Calculated properties

CsBeBrCl2 (Cc, no. 9), uniaxial [100] strain of -2.4% by HSE06 hybrid DFT -> calculated minimum direct energy gap 6.454 eV
LaGaF6 (Fm-3m, no. 225) by HSE06 hybrid DFT -> calculated minimum direct energy gap 8.932 eV
Na2HgCl4 (disodium tetrachloromercurate) (Cmmm, no. 65) by DD-RSH-CAM -> calculated minimum direct energy gap 5.772 eV
Al2CO (aluminium monoxycarbide) (P-4m2, no. 115), (001) plane strained biaxially by +1% by DFT-LDA -> calculated minimum direct energy gap 1.431 eV
chalcopyrite cadmium silicon diarsenide by SCAN -> calculated minimum direct energy gap 0.974 eV [experiment: band gap = 1.55 eV (chalcopyrite, 298 K, direct)]
Al4NAs2P (I-4, no. 82) by HSE06 hybrid DFT -> calculated minimum direct energy gap 1.629 eV
BaMgAg2V2O8 (P-3), +2.25% uniaxial strain along [1-100], other dimensions held by HSE06 hybrid DFT -> calculated minimum direct energy gap 4.675 eV, total energy per atom referenced to zero strain 3.051 meV per atom, σ (uniaxial, tension positive) 3.096 GPa
InGaY2N4 (R3m) by DFT-LDA -> calculated minimum direct energy gap 0.920 eV
VF5 (vanadium(V) fluoride) (Cc, no. 9), under an applied pressure of 2 GPa by HSE06+D3(BJ) -> calculated minimum direct energy gap 5.455 eV
MgGa2Te4 (P-42m) by HSE06 hybrid DFT -> calculated minimum direct energy gap 1.465 eV
Al2S3 (C2/m) by r2SCAN meta-GGA -> calculated minimum direct energy gap 2.172 eV [experiment: Al2S3 (α, P61): band gap = 4.1 eV (300 K)]
CaBe2As2 (P-3m1, no. 164) by HSE06 hybrid DFT -> calculated minimum direct energy gap 2.143 eV
GaAl2N3 (P4/nmm, no. 129), (110) plane strained biaxially by +1.2% by r2SCAN meta-GGA -> calculated minimum direct energy gap 2.938 eV [experiment: GaAl2N3 (alloy, P63mc): band gap = 4.87 eV (film, optical transmittance and reflectance)]
LaFCl2 (C2/c) by TASK -> calculated minimum direct energy gap 5.792 eV
Ga2Al2Te5Se (Cm, no. 8) by rVV10 -> calculated minimum direct energy gap 0.580 eV
AlNbO4 (I41md), +1.5% shear strain between [001] and [100] by HSE12s -> calculated minimum direct energy gap 4.057 eV, total energy per atom referenced to zero strain 0.950 meV per atom, τ_shear 2.005 GPa
Tl2CdZnF6 (P4/mmm, no. 123) by HSE06 hybrid DFT -> calculated minimum direct energy gap 5.195 eV, harmonic average of the effective mass of holes over crystal directions 1.704 m_e
BaSr2Te3 (P-3m1, no. 164) by TASK -> calculated minimum direct energy gap 3.660 eV
TiGe2C3 (P63mc, no. 186) by GLLB-SC -> calculated minimum direct energy gap 2.536 eV
Ba2SrO3 (P-3m1) by mBEEF -> calculated minimum direct energy gap 3.094 eV
SrCaMgAsSb (Cmc21) by HSE06 hybrid DFT -> calculated minimum direct energy gap 1.735 eV
Sc2AlN3 (C2/m, no. 12), [010]–[100] shear strain: +0.75% by HSE06 hybrid DFT -> calculated minimum direct energy gap 2.421 eV, total energy per atom referenced to zero strain 0.259 meV per atom, τ_shear 1.071 GPa
wurtzite cadmium monosulfide (P63mc, no. 186), [0001]–[1-100] shear strain: +2.25% by HSE06 hybrid DFT -> calculated minimum direct energy gap 1.968 eV [experiment: unstrained CdS (wurtzite, P63mc): band gap = 2.42 eV (at Γ)]
RbGeH3 (rubidium germyl) (R3m, no. 160) by HSE06 hybrid DFT -> calculated minimum direct energy gap 2.847 eV
Pb3Cd2S5 (R-3m, no. 166) by DFT (PBEsol) -> calculated minimum direct energy gap 0.786 eV
wurtzite GaN (P63mc), +2.25% shear strain between [1-100] and [11-20] by HISS -> calculated minimum direct energy gap 4.164 eV, total energy per atom referenced to zero strain 2.280 meV per atom, τ_shear 2.873 GPa [experiment: unstrained GaN (P63mc): band gap = 3.45 eV (298 K, direct)]
Rb2Na2HgP2 (R-3m, no. 166) by DFT (PBEsol) -> calculated minimum direct energy gap 0.887 eV
HfZrO4 (hafnium zirconate) (Pmn21, no. 31) by DSH -> calculated minimum direct energy gap 5.364 eV
LiThNS (R-3m), on the lattice of LiThNSe by WC -> calculated minimum direct energy gap 1.938 eV
Hg2ZnSeTe2 (I-4m2, no. 119) by HSE06 hybrid DFT -> calculated minimum direct energy gap 0.452 eV, harmonic average of the effective mass of holes over crystal directions 0.095 m_e
Cu2B2S3Se (C2, no. 5) by DD-RSH-CAM -> calculated minimum direct energy gap 2.932 eV
InAl3SbAs3 (Pm, no. 6) by LAK -> calculated minimum direct energy gap 1.433 eV